Computed values

With PET-OMat-S (machine-learned potential), we obtain for CoCu2Sn (space group P4mm) a B0 of 123 GPa.

With DFT-PBE, we obtain for TiC₃O₈ (space group C2/m) a formation energy of -0.2 eV/atom.

With PET-OMat-S+D3(BJ) (machine-learned potential), we obtain for Sb2Se2Te (space group R3m) (remark: without LO-TO splitting) a top zone-centre optical mode of 191 cm-1.

With DFT (LDA), we obtain for In3Ga2P5 (space group R3m) (-4.5% biaxial strain in the (0001) plane) a CBM effective mass of 0.07 m0.

With SCAN, we obtain for Mo₃WS₃Te₅ (space group Cm) ([010]–[001] shear strain: +3.6%) a reciprocal of the direction-averaged inverse hole effective mass of 2.328 m0.

Calculations on ScInN2 (space group P-4m2) with SCAN yield a CBM effective mass of 0.27 m0.

Calculations on NbTaLiNaO₆ (space group R3) with PW91 yield a reciprocal of the direction-averaged inverse hole effective mass of 2.342 m0.

Calculations on Hg₃S₂Se (space group Cm) with DFT-r2SCAN yield a volume of 27 Å3/atom.

With rigid-ion Morse (force field), we obtain for MgGeO₃ (space group Cm) (+0.5% [100] uniaxial strain) a volume of 11 Å3/atom. Measurements on unstrained MgGeO3 (C2/c) find a volume of 10.88 Å³/atom (293 K, diffraction).

With DFT-PBE, we obtain for NbTiN₂ (space group P4/mmm) (ε_biax = -0.75% in the (001) plane) a volume of 10 Å3/atom.

Calculations on TiZrBa₂O₆ (space group P4mm) (at a pressure of 6 GPa) with DFT-PBEsol yield a volume of 13 Å3/atom.

With DFT-PBEsol, we obtain for 4H-Ag a lowest q = 0 optical phonon frequency ν_opt (minus sign if imaginary) of 52.55 cm-1.